Simulation summary

| Crystal | Space group | System | Method | Calculated widest band gap in the vicinity of the Fermi level [eV] | Calculated energy separation between the highest filled and lowest empty states [eV] | experiment |
|---|---|---|---|---|---|---|
| ordered W0.25Mo0.75S2 | P1 | Sc_{Mo} center (site 2 of 3), substitution level 1/12 | PBEsol | 0.369 | 0.000 | - |
| ordered CdSe0.2Te0.8 | Cm | Mn_{Cd} center (site 1 of 5), substitution level 1/15 | PBE | 0.501 | 0.501 | undoped CdSe0.2Te0.8 (alloy, F-43m): band gap 1.43 eV (photoluminescence) |
| Ga2AlInO6 | R3 | neutral Ga-on-In antisite, 40-atom cell | PBE | 2.317 | 2.317 | - |
| Al2Ga3InN6 | Pm | Sc_{Al} center (site 2 of 2), substitution level 1/4 | r2SCANh | 2.580 | 2.580 | - |